## B1 ZrN
PBEsol results
compression modulus: 270 GPa
measured: bulk modulus 249 GPa (cubic rocksalt)

## ordered Cd0.5Mg0.5S (space group R3m, no. 160)
PET-OMAD-S (machine-learned potential) results
softest optical mode frequency at q = 0 (negative if unstable): 57.83 cm⁻¹

## GeC (space group P-6m2, no. 187)
rev-vdW-DF2 results
ρ: 4.444 g cm⁻³
average nearest-neighbor distance: 1.867 Å
unit-cell parameter a: 3.234 Å
lattice constant c: 6.983 Å
average of the 3 shortest interatomic distances from the Ge site: 1.867 Å

## AlBNP (space group Cm)
r²SCAN results
min. B–1NN distance: 1.575 Å
longest B bond length in the first coordination shell: 1.967 Å

## HfTiSi2O8 (space group Pmmm)
HSE06 results
calculated band gap: 3.12 eV

## ordered In0.5Al0.5As (space group P3m1, no. 156), +2.4% uniaxial strain along [0001]
HSE06@PBE results
calculated band gap: 0.93 eV

## Mg3Ag13 (space group P4mm, no. 99), -3% biaxial strain in the (001) plane, other dimensions held
PET-OMAD-S (machine-learned potential) results
E_strain: 21.71 meV per atom
avg. in-plane stress (+ = tension): -7.517 GPa

## rock-salt VC (space group Fm-3m)
PBEsol results
density of states N(E) averaged over approximately EF ± 0.2 eV: 0.546 states/eV per atom
Fermi velocity averaged over the Fermi surface: 4.791 10⁵ m/s
arithmetic mean of the Voigt and Reuss shear moduli: 229.9 GPa
Young's modulus (Voigt–Reuss–Hill average): 559.5 GPa
elastic stiffness coefficient c11: 706.9 GPa
elastic stiffness coefficient c12: 140.4 GPa
measured: shear modulus 157 GPa (298 K), Young's modulus 418 GPa (nanoindentation)

## GeP2Te4 (space group I-4m2, no. 119)
PBEsol results
density of states N(E) averaged over approximately EF ± 0.2 eV: 0.440 states/eV per atom

## Dy3EuPd4Ge4 (space group Pmmn)
PBE+U results
remark: 4f levels left out
calculated lowest unoccupied minus highest occupied band energy on the Brillouin-zone sampling grid (can exceed the band gap, 0 if smaller than 0.1 eV): 0.00 eV

## YTaO4 (space group C2/m)
LDA results
remark: doubtful: it includes the strain energy of another functional's geometry
ΔEf: -3.52 eV atom⁻¹
measured: YTaO4 (M' monoclinic, P2/c): formation enthalpy -2067 kJ/mol (powder, 298 K, oxide melt solution calorimetry with literature oxide enthalpies)

## Pb2TiSnO6 (space group P4/mmm, no. 123), at 8 GPa
PBEsol results
calculated band gap: 2.40 eV

## Ga2AlAs3 (space group I-4m2, no. 119), +1% biaxial strain in the (001) plane
PET-MAD-S 1.6 (machine-learned potential) results
E_strain: 1.477 meV per atom
avg. in-plane stress (+ = tension): 1.026 GPa

## V2GeSn (space group P3m1)
PBEsol results
ΔEf: 0.31 eV atom⁻¹

## Ru2SnSeS2 (space group Pc, no. 7), +2% biaxial strain in the (010) plane
PBE results
unit-cell parameter a: 6.348 Å
lattice constant b: 6.032 Å
lattice constant c: 6.330 Å
ρ: 6.868 g cm⁻³
average nearest-neighbor distance: 2.393 Å
min. Ru–1NN distance: 2.271 Å

## WNb2VO8 (space group Pmmm, no. 47)
PBE results
atomic volume: 11.5 Å3/atom